Compound & Symmetry & System & Method & Remark & Result & experimental value \\
\hline
CaGd$_2$Te$_4$ & #122 & temperature: 300 & Boltzmann equation in r2SCAN & without scattering by spins & average lattice thermal conductivity at room temperature from the Boltzmann transport equation with r2SCAN 0.47 W/m·K; worst-direction phonon thermal conductivity k$_{ph}$ at room temperature (Boltzmann transport, r2SCAN) 0.45 W/m·K; r2SCAN Boltzmann-transport lattice thermal conductivity anisotropy (highest/lowest direction) at room temperature 1.08 & - \\
GaAlSb2 & P-4m2 & temperature: 300, grain: 20 & Boltzmann equation in r2SCAN & - & average lattice thermal conductivity at room temperature from the Boltzmann transport equation with r2SCAN 43.70 W/m·K; worst-direction phonon thermal conductivity k$_{ph}$ at room temperature (Boltzmann transport, r2SCAN) 40.58 W/m·K; r2SCAN Boltzmann-transport lattice thermal conductivity anisotropy (highest/lowest direction) at room temperature 1.12; mean relative spectral width of the phonon modes at room temperature from Boltzmann transport theory at the r²SCAN level 0.41 %; ratio of coherence conductivity κ$_c$ to total lattice thermal conductivity κ$_L$ at room temperature (BTE with the r2SCAN functional) 0.07 %; mean phonon thermal conductivity κ$_{ph}$ at room temperature and 20 nm grain size calculated with the r2SCAN functional 4.04 W/m·K & - \\
diamond cubic Si & Fd-3m & temperature: 300 & Boltzmann equation in r2SCAN & - & average lattice thermal conductivity at room temperature from the Boltzmann transport equation with r2SCAN 162.91 W/m·K; worst-direction phonon thermal conductivity k$_{ph}$ at room temperature (Boltzmann transport, r2SCAN) 162.91 W/m·K; r2SCAN Boltzmann-transport lattice thermal conductivity anisotropy (highest/lowest direction) at room temperature 1.00; mean relative spectral width of the phonon modes at room temperature from Boltzmann transport theory at the r²SCAN level 0.28 %; ratio of coherence conductivity κ$_c$ to total lattice thermal conductivity κ$_L$ at room temperature (BTE with the r2SCAN functional) 0.52 % & thermal conductivity 150 W/(m K) (diamond cubic, 300 K) \\
La2AlTe & C2/m & temperature: 300 & Boltzmann equation in r2SCAN & without scattering by electrons or spins; metallic, and in good metals electrons carry most of the heat; the lattice part leaves out scattering by electrons, so may be too high & average lattice thermal conductivity at room temperature from the Boltzmann transport equation with r2SCAN 1.29 W/m·K; worst-direction phonon thermal conductivity k$_{ph}$ at room temperature (Boltzmann transport, r2SCAN) 1.25 W/m·K; r2SCAN Boltzmann-transport lattice thermal conductivity anisotropy (highest/lowest direction) at room temperature 1.10 & - \\
Mg$_3$S$_2$Se & #164 & temperature: 300 & Boltzmann equation in r2SCAN & - & average lattice thermal conductivity at room temperature from the Boltzmann transport equation with r2SCAN 5.72 W/m·K; worst-direction phonon thermal conductivity k$_{ph}$ at room temperature (Boltzmann transport, r2SCAN) 5.00 W/m·K; r2SCAN Boltzmann-transport lattice thermal conductivity anisotropy (highest/lowest direction) at room temperature 1.22; mean relative spectral width of the phonon modes at room temperature from Boltzmann transport theory at the r²SCAN level 1.88 %; ratio of coherence conductivity κ$_c$ to total lattice thermal conductivity κ$_L$ at room temperature (BTE with the r2SCAN functional) 5.16 % & - \\
Al$_2$S$_5$Zn$_2$ & #5 & temperature: 300 & Boltzmann equation in r2SCAN & - & average lattice thermal conductivity at room temperature from the Boltzmann transport equation with r2SCAN 8.93 W/m·K; worst-direction phonon thermal conductivity k$_{ph}$ at room temperature (Boltzmann transport, r2SCAN) 8.01 W/m·K; r2SCAN Boltzmann-transport lattice thermal conductivity anisotropy (highest/lowest direction) at room temperature 1.27; r2SCAN average phonon linewidth-to-frequency ratio at room temperature 1.2 %; proportion of the phonon thermal conductivity due to interband tunnelling at room temperature in r2SCAN 1.02 % & - \\
orthorhombic magnesium silicon nitride & - & temperature: 300, grain: 1000 & Boltzmann equation in r2SCAN & - & average lattice thermal conductivity at room temperature from the Boltzmann transport equation with r2SCAN 58.30 W/m·K; worst-direction phonon thermal conductivity k$_{ph}$ at room temperature (Boltzmann transport, r2SCAN) 53.60 W/m·K; r2SCAN Boltzmann-transport lattice thermal conductivity anisotropy (highest/lowest direction) at room temperature 1.14; mean relative spectral width of the phonon modes at room temperature from Boltzmann transport theory at the r²SCAN level 0.40 %; ratio of coherence conductivity κ$_c$ to total lattice thermal conductivity κ$_L$ at room temperature (BTE with the r2SCAN functional) 1.00 %; κ$_l$,avg at room temperature and grain size d = 1000 nm from r²SCAN Boltzmann transport calculations 43.71 W/m·K & thermal conductivity 23 W/(m K) (polycrystal, 300 K) \\
AsGePZn & #9 & temperature: 300 & Boltzmann equation in r2SCAN & - & average lattice thermal conductivity at room temperature from the Boltzmann transport equation with r2SCAN 22.40 W/m·K; lowest directional κ$_L$ at room temperature (r2SCAN) 21.13 W/m·K; ratio of the largest to the smallest principal lattice thermal conductivity at room temperature calculated with r2SCAN 1.13; r2SCAN average phonon linewidth-to-frequency ratio at room temperature 0.7 %; ratio of coherence conductivity κ$_c$ to total lattice thermal conductivity κ$_L$ at room temperature (BTE with the r2SCAN functional) 0.00 % & - \\
BaO$_2$Rb$_2$ & #60 & temperature: 300 & Boltzmann equation in r2SCAN & - & average lattice thermal conductivity at room temperature from the Boltzmann transport equation with r2SCAN 0.87 W/m·K; lowest directional κ$_L$ at room temperature (r2SCAN) 0.74 W/m·K; ratio of the largest to the smallest principal lattice thermal conductivity at room temperature calculated with r2SCAN 1.31; r2SCAN average phonon linewidth-to-frequency ratio at room temperature 7.8 %; ratio of coherence conductivity κ$_c$ to total lattice thermal conductivity κ$_L$ at room temperature (BTE with the r2SCAN functional) 35.37 % & - \\
Al$_2$S$_6$Zn$_3$ & #5 & temperature: 300 & Boltzmann equation in r2SCAN & - & average lattice thermal conductivity at room temperature from the Boltzmann transport equation with r2SCAN 10.80 W/m·K; lowest directional κ$_L$ at room temperature (r2SCAN) 9.90 W/m·K; r2SCAN Boltzmann-transport lattice thermal conductivity anisotropy (highest/lowest direction) at room temperature 1.21; mean relative spectral width of the phonon modes at room temperature from Boltzmann transport theory at the r²SCAN level 1.23 %; ratio of coherence conductivity κ$_c$ to total lattice thermal conductivity κ$_L$ at room temperature (BTE with the r2SCAN functional) 0.99 % & - \\
ordered CaTe$_{0.25}$Se$_{0.75}$ & #160 & temperature: 300 & Boltzmann equation in r2SCAN & - & average lattice thermal conductivity at room temperature from the Boltzmann transport equation with r2SCAN 3.03 W/m·K; worst-direction phonon thermal conductivity k$_{ph}$ at room temperature (Boltzmann transport, r2SCAN) 1.74 W/m·K; r2SCAN Boltzmann-transport lattice thermal conductivity anisotropy (highest/lowest direction) at room temperature 2.12; mean relative spectral width of the phonon modes at room temperature from Boltzmann transport theory at the r²SCAN level 1.71 %; ratio of coherence conductivity κ$_c$ to total lattice thermal conductivity κ$_L$ at room temperature (BTE with the r2SCAN functional) 2.76 % & - \\
Bi3ScS6 & P21/m & temperature: 300 & Boltzmann equation in r2SCAN+rVV10 & - & average lattice thermal conductivity at room temperature from the Boltzmann transport equation with r2SCAN 1.22 W/m·K; worst-direction phonon thermal conductivity k$_{ph}$ at room temperature (Boltzmann transport, r2SCAN) 0.61 W/m·K; r2SCAN Boltzmann-transport lattice thermal conductivity anisotropy (highest/lowest direction) at room temperature 3.17; mean relative spectral width of the phonon modes at room temperature from Boltzmann transport theory at the r²SCAN level 3.70 %; ratio of coherence conductivity κ$_c$ to total lattice thermal conductivity κ$_L$ at room temperature (BTE with the r2SCAN functional) 24.00 % & - \\